DFT results

crystal, symmetry, case, method, remark, result, experiment
tetragonal MgZn4O5, I-4m2, pressure: 2.5 GPa, DFT (r2SCAN), -, volume per atom 11.7 Å³ per atom, -
orthorhombic CaMgTi2O6, Imm2, -, rigid-ion Morse (force field), -, volume per atom 10.8 Å³ per atom, -
WMoSeTe3, P3m1, -, GW (G₀W₀@PBE), doubtful, theoretical band gap Eg 1.02 eV, -
LaYSc2O6, P4/mmm, -, DFT (PBEsol), without LO-TO splitting, ω_max(Γ) 796 cm⁻¹, -
tetragonal HfZrTi2O8, I-4, -, PBE0, -, theoretical minimum vertical band gap 5.667 eV, -
cubic KBiTi2O6, Fm-3m, -, r²SCAN+SOC, doubtful, electron effective mass m* 0.36 mₑ, -
cubic Mg4MnN4, P-43m, -, DFT (PBEsol), doubtful, maximum site-projected spin moment 2.918 Bohr magnetons, -
orthorhombic TaWSi4, Cmmm, -, DFT (PBEsol), -, volume per atom 13.9 Å³ per atom, -
wurtzite GaP, -, uniaxial strain ∥ [1-100]: +1%, DFT (PBEsol), doubtful, static dielectric constant 12.4, unstrained GaP (F-43m): static permittivity = 10.75
Cd3Zn2S5, R3m, -1% uniaxial strain along [11-20], PET-OMat-S (machine-learned potential), -, strain energy 0.444 meV per atom; uniaxial stress (tension positive) -0.602 GPa, -
PbZnSe2, P-6m2, at 0.5 GPa, rev-vdW-DF2, -, volume per atom 30.4 Å³ per atom, -
triclinic MoTe4Br, P-1, -, r²SCAN+D3(BJ), doubtful, directional harmonic mean hole mass ⟨1/mh*⟩⁻¹ 0.853 mₑ, -
Sn2Si3, Cm, +1% biaxial strain in the (001) plane, DFT (PBEsol), -, volume per atom 25.5 Å³ per atom, -
Sb2Br2ClI3, -, sheet, PBE+D3, doubtful, ionization energy 6.33 eV, -
orthorhombic Nb3Ta3Al2, Pmm2, -, DFT (PBE), -, density of states within about 0.2 eV of the Fermi energy 1.399 states/eV per atom, -
cubic MgLa2S4, Fd-3m, -, DFT (PBEsol), -, volume per atom 27.4 Å³ per atom, -
orthorhombic Pd3Nb2Se8, Pbam, -, optB88-vdW, -, electron effective mass m* 0.62 mₑ, -
monoclinic CrMoN2, Cm, (100)-plane biaxial strain: +2.4%, DFT (PBEsol), "doubtful: the cells may differ in a second way, such as a distortion that only some of them made, so their differences needn't come from the stated change", density of states within about 0.4 eV of the Fermi energy 0.560 states/eV per atom; strain energy 20.77 meV per atom, -
orthorhombic HfSi3CGe3, Pmm2, -, DFT (PBEsol), -, volume per atom 19.3 Å³ per atom, -
trigonal InAlN2, P3m1, (0001)-plane biaxial strain: +0.5%, LAK, -, electron effective mass m* 0.19 mₑ, -
RhRu2Ag, P3m1, -, PET-OMat-S (machine-learned potential), -, bulk modulus B 193 GPa, -
TaWCr2P4, Amm2, -, AM05, -, density of states within about 0.2 eV of the Fermi energy 0.446 states/eV per atom, -
tetragonal HfVO4, P-4m2, -, PET-OMat-S (machine-learned potential), without LO-TO splitting, ω_max(Γ) 670 cm⁻¹, -
trigonal TiSiC2, P3m1, (0001)-plane biaxial strain: -1%, DFT (PBE), -, lowest optical phonon frequency at Γ (imaginary shown as negative) 190.7 cm⁻¹, -
Mo, Fm-3m, -, DFT (r2SCAN), -, volume per atom 15.9 Å³ per atom, Mo (Im-3m): volume = 15.59 Å³/atom (diffraction)
rhombohedral HfNbC2, R-3m, in the TaNbC2 lattice, DFT (PBE), -, average nearest-neighbour interatomic distance 2.227 angstrom; average of the 6 shortest interatomic distances from the Hf site 2.265 angstrom, -
monoclinic HfZrCl8, P2, (001)-plane biaxial strain: +0.5%, PBE+D3(BJ), -, strain energy 0.003 meV per atom; mean in-plane normal stress in the tension-positive convention 0.165 GPa, -
tetragonal Sn3PbSe2Te2, I4/mmm, -, DFT (LDA), -, volume per atom 28.3 Å³ per atom, -
BaSrHf2O6, Cmmm, +0.75% uniaxial strain along [100], MACE-MPA-0 (machine-learned potential), -, volume per atom 14.6 Å³ per atom, -
orthorhombic CsCuCl2, Cmcm, -, DFT (PBE), doubtful, directional harmonic mean hole mass ⟨1/mh*⟩⁻¹ 2.685 mₑ, -
orthorhombic CuFeSeTe, Pmm2, -, DFT (LDA), -, density of states within about 0.2 eV of the Fermi energy 0.830 states/eV per atom; average Fermi velocity 2.570 10⁵ m/s; spin polarisation in the vicinity of the Fermi level -20.71 %; maximum site-projected spin moment 2.398 Bohr magnetons, -
AgCu2Sn, F-43m, -, PET-MAD-S 1.6 (machine-learned potential), -, volume per atom 15.8 Å³ per atom, -